Calculated properties

- magnesium zinc antimonide (MgZnSb4) in F222: r²SCAN+rVV10 heat of formation -0.11 eV atom⁻¹
- lutetium sulfide (LuS) in P-6m2: a calculation of the electrons' pair interaction (RPA screening on LDA's bands, with Morel-Anderson retardation) Coulomb pseudopotential μ* for a phonon energy of 25 meV 0.20
- Cu3In in Pmmn: r²SCAN+rVV10 modulus of rigidity 35 GPa, modulus of elasticity 97 GPa
- LaCr7O12 in Im-3: r²SCAN modulus of rigidity 54 GPa, modulus of elasticity 151 GPa
- scandium indium selenide (ScInSe2) in R-3m, temperature: 600, bands: hse06: Boltzmann transport with scattering in proportion to the density of states (r²SCAN's bands fitted to HSE06's, with spin-orbit coupling) Seebeck coefficient S at 600 K and zero doping for a scattering rate proportional to the density of states 438 μV/K
- Mo2YSbO9 in C2/c: HSE computed band gap Eg 4.23 eV
- AgScSe2 in P-3m1, carriers: holes: a model fitted to full electron-phonon transport (PBEsol, on bands fitted to HSE06's, with spin-orbit coupling) optimised power factor S²σ for hole doping (directional mean, model calibrated on full matrix elements) 4.4 μW/(cm K²)
- GaNiCo3Fe2Si in R3m, double counting: fixed, bands: r2scan, kelvin: 600: r²SCAN+DMFT at 600 K with a fixed double counting, paramagnetic, with an assumed rate for phonons ρ(T = 600 K) calculated within DMFT 173 μΩ cm, DFT+DMFT thermopower S(600 K) -33 μV/K
- niobium aluminum antimonide (Nb6AlSb) in Pm-3, (100) face: GGA-PBEsol surface energy per unit area 2.18 J/m2
- Ni5O8 in P63mc: r²SCAN+U heat of formation -0.84 eV atom⁻¹
- LiMoO2 in F-43m: AMSET without the carriers' screening of phonons (r²SCAN's bands fitted to HSE06's, with spin-orbit coupling) AMSET electron drift mobility at T = 900 K 1 cm²/(V s), n-type PF_max at 900 K calculated with AMSET 6.4 μW/(cm K²), AMSET thermopower at n = 10¹⁹ cm⁻³ and T = 900 K -668 μV/K, peak dimensionless figure of merit for electron carriers at 900 K with an assumed phonon thermal conductivity κph 0.54, AMSET electron mobility along the second-best axis at 900 K 1 cm²/(V s), 1/τ_POP (electrons, pure crystal, 900 K) 300.1 per ps
- magnesium zirconium oxide (Mg4Zr13O30) in P-1: a fit to the RPA's screening (on r²SCAN's bands) inverse screening length μ 1.41 Å⁻¹
- Cd2Mg6SeS7 in I4/mmm: r²SCAN modulus of rigidity 49 GPa, modulus of elasticity 122 GPa
- MgNiO2 in I41/amd, temperature: 300, mass of: Mg, mass: 58.7: Boltzmann equation in r²SCAN+U, with Mg's mass set to 58.7 average frequency-normalised phonon broadening at 300 K from Boltzmann transport in r2SCAN+U with a modified mass for one element 1.54 %, relative coherence contribution to the lattice thermal conductivity at 300 K (BTE, r2SCAN+U, mass of one element modified) 1.58 %, relative contribution of four-phonon processes to the scattering of heat-carrying modes at 300 K, from the r²SCAN+U Boltzmann transport equation with the atomic mass of one element modified 7.3 %, κ-weighted median phonon MFP at 300 K with mass substitution on one element (Boltzmann transport, r2SCAN with Hubbard U) 334.9 nm
- lutetium zinc hafnium fluoride (LuZn2Hf2F15) in R3c: PBE0 magnetic moment per atom 0.00 μB per atom
- SnGeTe2 in P21/m: r²SCAN+rVV10 bulk modulus K 25 GPa
- indium gallium fluoride (InGaF6) in R-3: r²SCAN heat of formation -2.86 eV atom⁻¹
- cadmium phosphide (CdP2) in Cmc21, temperature: 300: r²SCAN+rVV10 largest principal value of the r2SCAN BTE lattice thermal conductivity tensor at 300 K 4.80 W/(m·K), mean κ_lat at 300 K with no phonon–isotope scattering (r2SCAN phonon BTE) 4.80 W/(m·K), 4ph scattering rate Γ_4ph normalised by the total rate for heat-carrying modes at 300 K (BTE with r2SCAN force constants) 15.0 %, phonon mean free path at 50% cumulative lattice thermal conductivity at 300 K (BTE, r2SCAN) 230.6 nm, lattice thermal conductivity along the a axis at 300 K from the Boltzmann transport equation with r2SCAN 4.67 W/(m·K), b-axis lattice thermal conductivity at 300 K from the Boltzmann transport equation with r2SCAN 4.80 W/(m·K) [experiment: CdP2 (P43212): thermal conductivity 15 W/(m K) (single crystal, 300 K)]
- Ba3Al2Ge3 in P-62m: vdW-DF3-opt2 magnetic moment per atom 0.00 μB per atom
- In2Ti4B2C in R-3m: r²SCAN heat of formation -0.79 eV atom⁻¹
- K2PrSbS4 in C2, (001) surface: r²SCAN (remark: may be polar) surface energy per unit area 0.65 J/m2
- BeLi2GeS4 in Pc: r²SCAN bulk modulus K 50 GPa
- LaZn3As3 in Pnma: HSEsol heat of formation -0.71 eV atom⁻¹
- cesium strontium iodide (CsSrI3) in Cmcm: r²SCAN mean atomic volume 48.5 A^3/atom
- ZrNb5In2 in P-4m2: r²SCAN+rVV10 heat of formation -0.07 eV atom⁻¹
- titanium iridium niobium oxide (Ti6IrNbO16) in C2/m: r²SCAN+U D_calc 5.37 g/cm3
- CuGaGe2N4 in I-4: r²SCAN+rVV10 D_calc 6.29 g/cm3, energy above the lowest-energy combination of other phases 54 meV per atom, energy of cohesion 4.57 eV atom⁻¹
- lutetium manganese telluride (Lu7Mn9Te32) in P4mm: r²SCAN+rVV10 D_calc 6.70 g/cm3, energy above the lowest-energy combination of other phases 68 meV per atom, energy of cohesion 3.71 eV atom⁻¹, Fermi-level density of states 0.18 per eV per atom
- Be2TeSe in P-4m2: HSEsol magnetic moment per atom 0.00 μB per atom
- Y-Pd-Ga compound YPd2Ga3 in P6/mmm: r²SCAN maximum phonon frequency ω_max at the Gamma point (no NAC) 272 cm-1, minimum optical vibrational frequency 40 cm-1, vibrational frequency of yttrium moving in phase with its own copies 125 cm-1
- cesium scandium hafnium oxide (CsScHf7O16) in P1, (100) face: r²SCAN (remark: may be polar) surface energy per unit area 0.99 J/m2
- Ga7AsN6 in R3: r²SCAN D_calc 6.08 g/cm3, energy above the lowest-energy combination of other phases 151 meV per atom, energy of cohesion 4.15 eV atom⁻¹